compound  symmetry  case  functional  remark  result  experiment
Al3 In1 O6  #146  -  r²SCAN  -  calculated smallest direct gap 4.572 eV  -
Mo1 S4 W1  -  two-dimensional (2D) nanosheet, uniaxially strained in-plane by +3%, normal to a shortest lattice vector  PBE  -  ionization potential 5.81 eV  -
Cu1 Ni1 Ru1  #107  uniaxial strain ε = +0.5% along [100]  PBE  -  lattice constant c 11.03 Å; density 9.999 g/cm³; mean distance to the nearest neighbour 2.546 Å; shortest distance from Cu to its first shell of neighbours 2.565 Å; longest distance from Cu to its first shell of neighbours 2.690 Å; mean transverse strain -0.182 %  -
Hf1 Si4 Ti3  #6  -  r²SCAN  -  lattice constant a 6.608 Å; lattice constant b 3.668 Å; lattice constant c 10.11 Å; density 5.886 g/cm³; mean distance to the nearest neighbour 2.497 Å; β of the conventional cell 90.07 °  -
Co1 Fe1  #65  uniaxial strain ε = +2.25% along [001]  SevenNet-l3i5 (machine-learned potential)  doubtful: it relaxed to a cell whose proportions differ from the given one's by over 8%  volume 11.3 Å³ per atom  unstrained Co1 Fe1 (Pm-3m): volume 11.66 Å³/atom (diffraction)
Hf1 K1 La1 O6 Sn1  #99  -  MACE-MPA-0 (machine-learned potential)  -  volume 13.9 Å³ per atom  -
Al2 Bi1 Lu1 O6  #123  2.5 GPa  MACE-MPA-0+D3(BJ) (machine-learned potential)  -  lowest optical phonon at the zone centre (negative if imaginary) -257.8 cm⁻¹  -
As2 O1 Te2  #160  -  PBE+D3(BJ)  -  energy of formation -0.11 eV per atom  -
zinc-blende BP  #216  -  PBE  -  hole mass (harmonic mean over directions) 0.280 m_e  -
C2 Nb1 Ta1  #187  20 GPa  PBE  -  lowest optical phonon at the zone centre (negative if imaginary) 218.7 cm⁻¹  -
Ir1 Si2  #225  uniaxial strain ε = +1.2% along [001]  r²SCAN  -  lowest optical phonon at the zone centre (negative if imaginary) 270.8 cm⁻¹  -
Li1 Na1 Nb1 O6 Ta1  #146  -  PBEsol  -  energy of formation -2.66 eV per atom  -
Al1 S3 Y1  #221  2.5 GPa  SevenNet-l3i5 (machine-learned potential)  -  lowest optical phonon at the zone centre (negative if imaginary) -172.6 cm⁻¹  -
Mg1 Ni1 S2  #227  -  PET-OMat-S (machine-learned potential)  -  volume 15.9 Å³ per atom  -
Ge1 Pt4 Si3  #6  +3% biaxial strain in (001), no Poisson relaxation  r²SCAN  -  mean distance to the nearest neighbour 2.435 Å; shortest distance from Pt to its first shell of neighbours 2.405 Å; longest distance from Pt to its first shell of neighbours 3.102 Å  -
Se1 Sn1  -  two-dimensional (2D) nanosheet  PET-OMat-S (machine-learned potential)  without LO-TO splitting  top optical phonon 194 cm⁻¹  -
tetradymite-type Sb2SeTe2  #166  -  r²SCAN  doubtful: so small a gap may close between the k-points  calculated band gap 0.03 eV  band gap 0.34 eV (296 K, optical transmission)
chalcopyrite MgSiN2  I-42d  +1% uniaxial strain along [001]  SCAN  doubtful: the differences between the cells may be largely numerical noise or rounding  hole mass (harmonic mean over directions) 1.496 m_e  -
Nb1 Si4 W1  #38  biaxially strained by +2.4% in the (010) plane  r²SCAN  -  density of states within about 0.2 eV of the Fermi level 0.550 states/eV per atom; mean in-plane stress, positive in tension 7.368 GPa  -
Ga3TeS2  -  sheet  PBE  -  electron affinity 4.00 eV  -
Mg4Bi2Se  P4/mmm  -  PBEsol+SOC  -  density of states within about 0.2 eV of the Fermi level 0.380 states/eV per atom  -
C6 Mo3 Ta2 Zr1  #10  biaxially strained by +0.8% in the (001) plane  PBEsol  -  lattice constant a 5.466 Å; lattice constant b 3.146 Å; lattice constant c 7.630 Å; density 10.29 g/cm³; mean distance to the nearest neighbour 2.182 Å; shortest distance from C to its first shell of neighbours 2.163 Å  -
ZnInGaO4  R3m  -  SevenNet-l3i5+D3(BJ) (machine-learned potential)  -  lowest optical phonon at the zone centre (negative if imaginary) 83.81 cm⁻¹  -
Bi1 Li1 O6 Ti2  #123  -  MACE-MPA-0 (machine-learned potential)  without LO-TO splitting  top optical phonon 785 cm⁻¹  -
TaNb2VO10  Pm  at 4.5 GPa  PBE  -  hole mass (harmonic mean over directions) 2.335 m_e  -
Ga2PSb  P-4m2  +0.5% biaxial strain in the (001) plane  PET-MAD-S 1.6 (machine-learned potential)  -  volume 24.5 Å³ per atom  -
AuInSe2  P3m1  -  PET-MAD-S 1.6 (machine-learned potential)  -  volume 28.1 Å³ per atom  -
Al1 C3 Hf2 W2  #164  biaxially strained by +1.5% in the (0001) plane  PBE  -  volume 13.6 Å³ per atom  -
As1 Ta1  #194  -  WC  -  volume 17.2 Å³ per atom  -
Fe1 Ni1  #221  5 GPa  PBE  -  net moment 1.74 μB per atom  Fe0.5Ni0.5 (alloy, Fm-3m) at ambient pressure: saturation moment per atom 1.56 μB (single crystal, 300 K, disordered, volume magnetization)
Li4GeCO6  C2  at 12 GPa  r²SCAN  -  hole mass (harmonic mean over directions) 1.643 m_e  -
YIn2Al2N5  Cm  -  r²SCAN  doubtful: it includes the strain energy of another functional's geometry  energy of formation -0.97 eV per atom  -